Simulation summary

compound; space group; case; theory; remark; largest spin moment on one atom [μB]; experiment
wurtzite-stannite Cu2MnSiS4; -; -; r²SCAN; -; 4.337; ordered moment = 4.1 μB (for Mn, give or take 0.1, at 2 K, by neutron diffraction, on a powder)
VCrBr5Cl; -; sheet; GGA-PBE; -; 2.750; -
monoclinic HfTaTi2O8; C2/m, #12; -; HSE; -; 0.459; -
trigonal Al2AsBi; P3m1, #156; neutral As-on-Al antisite (next to 1 As and 3 Bi), supercell of 36 atoms; HSE06+D3(BJ); -; 0.002; -
CeTe; -; film with its surfaces parallel to the (110) planes, thickness ~8 Å, Bi replacing the outermost Ce atoms; r²SCAN; -; 0.860; -
orthorhombic FeAlF5(100) slab; Immm, #71; 9.0 Å slab; RPBE; -; 3.588; -
LiCrPBr; P3m1; (11-20) surface, 7.0 Å film; GGA-PBE; -; 3.187; -
CrIBr2; -; isolated sheet; vdW-DF2; -; 2.896; -
Pr2O2Se; P-3m1; -; HSEsol; -; 1.893; -
orthorhombic HfNbTi2O8; Cmm2, #35; -; GGA-PBEsol; -; 0.218; -
cubic SmAgCu4; F-43m, #216; -; GGA-PBEsol; not the ground state; 5.464; -
MoCoSi; F-43m; -; SCAN; -; 0.532; -
rhombohedral BiFeO3; R3c, #161; -; GGA-PBEsol; -; 3.610; ordered moment = 3.9 μB (for Fe, give or take 0.2, including the spin that spreads onto neighbouring oxygen, at 5 K, by inelastic neutron scattering, on a single crystal)
Sr2LaRuO6; R-3; Hf substituting for La, 1 in 4; r2SCAN+D3(BJ); not the ground state; 1.634; -
orthorhombic TiVO4(100) slab; Cmmm, #65; 6.4 Å slab; r²SCAN; -; 1.024; -
orthorhombic K2MnS2; Ibam, #72; -; revPBE; not the ground state; 4.130; ordered moment = 2.279 μB (orthorhombic K2MnS2 type, single crystal, for Mn, 4 K, single-crystal neutron diffraction)